formula & symmetry & case & functional & remark & result & experimental value \\
\hline
FeIr4 & R-3m & - & HSE06 & - & net spin moment 0.7 Bohr magnetons per atom & - \\
platinum digermanide (PtGe$_2$) & Fm$\bar{3}$m & in the PtSn$_2$ lattice & r²SCAN & doubtful & average Fermi velocity 7.756 10⁵ m/s & - \\
zinc-blende gallium mononitride & - & at 3 GPa & r²SCAN & - & polycrystalline Poisson's ratio ν (Hill average) 0.270; longitudinal sound velocity v$_l$ (polycrystalline) 7.640 km s⁻¹; transverse elastic wave velocity in the polycrystal 4.286 km s⁻¹; θ$_D$^el 633.4 K & GaN (P63mc): Poisson's ratio 0.23 (biaxial strain, survey of literature data, x-ray lattice strain); GaN (P63mc) at ambient pressure: longitudinal speed of sound 7.8 km/s (from the single-crystal elastic constants), transverse speed of sound 4.444 km/s (single crystal, average of measured single-crystal elastic constants), Debye temperature 600 K (298 K) \\
Mg1 O3 Zn2 & I4/mmm & -1.6% (001) biaxial strain & HSE06 & - & theoretical lowest direct bandgap 4.504 eV & Mg1 O3 Zn2 (alloy, P63mc): band gap 3.99 eV (film, optical transmission) \\
Cd4SnTe5 & R3m & - & HSE06 & - & theoretical lowest direct bandgap 1.516 eV & - \\
Mg2GaSi & Amm2 & -2.25% uniaxial strain along [100] & SevenNet-l3i5 (machine-learned potential) & - & E(ε) − E(0) 1.689 meV atom⁻¹; axial stress under uniaxial loading (tensile positive) -1.207 GPa & - \\
YSeO3F & P21/m & -0.75% uniaxial strain along [100] & GW (G0W0@r²SCAN) & - & theoretical band-gap energy 6.7 eV & - \\
Be1 Cl5 Cs1 Mg1 & P1 & - & PBEsol & - & Mg–neighbour distance averaged over the 4 closest atoms 2.348 Å & - \\
In1 O1 Sr3 & Pm$\bar{3}$m & - & BEEF-vdW & without LO-TO splitting & maximum zone-center phonon frequency (no LO-TO splitting) 215 cm⁻¹ & - \\
C15 TaV$_2$ & Fd$\bar{3}$m & - & PBEsol+DMFT & - & largest paramagnetic-state d-shell local moment at long times 0.215 μ_B; largest equal-time local magnetic moment of any d shell 1.868 μ_B; quasiparticle mass renormalization 1.165 & - \\
Ca4 N1 P1 Te1 & Cmcm & - & PET-OMat-S (machine-learned potential) & without LO-TO splitting & maximum zone-center phonon frequency (no LO-TO splitting) 480 cm⁻¹ & - \\
scandium orthoniobate (ScNbO$_4$) & C2/m & - & PBEsol & - & θ$_D$^el 497.9 K & - \\